bismuth thiophosphate in I4̄
functional: GGA-PBEsol
stiffness matrix element C33: 36.46 GPa
stiffness matrix element C44: 16.26 GPa
Poisson's ratio (Voigt–Reuss–Hill average): 0.349
polycrystalline longitudinal sound velocity: 3.602 km/s
isotropic aggregate VS: 1.733 km/s
Debye temperature (elastic): 203.6 K

MnCoC₂O₆ in R3̄
functional: GGA-PBE
D_calc: 3.880 g/cm^3
average distance from each atom to its closest neighbor: 1.472 Å
lattice constant a: 4.745 Å
c-axis length: 15.40 Å
average Co-site bond length (6 nearest neighbors): 2.129 Å

rock-salt vanadium monocarbide
functional: SCAN
cell volume per atom: 8.9 Å³/atom
lab value: volume = 9.14 Å³/atom (diffraction)

Sb₄SeTe₅ in Cm
functional: r2SCAN+rVV10
remark: doubtful: it includes the strain energy of another functional's geometry
formation energy: -0.12 eV/atom

Ti₃SiO₈ in C2/m, biaxial ε∥ = +2%, (001) plane
functional: GFN1-xTB (tight binding)
strain-induced change in total energy: 7.477 meV per atom
average of the two in-plane principal stresses (tension taken as positive): 6.650 GPa

Ba₂ZrTiO₆ in Fm3̄m, under 2.5 GPa
functional: GGA-PBE
remark: without LO-TO splitting
ω_max(Γ): 767 cm^-1

Zn2SSe in P-4m2, +1.5% biaxial strain in the (110) plane
functional: GGA-PBE
reciprocal of the direction-averaged inverse hole effective mass: 0.291 m0
strain-induced change in total energy: 2.211 meV per atom
average of the two in-plane principal stresses (tension taken as positive): 1.165 GPa

NbV₄Si₃ in I4/mcm, biaxial ε∥ = +3.6%, (001) plane
functional: r²SCAN
remark: doubtful
strain-induced change in total energy: 45.74 meV per atom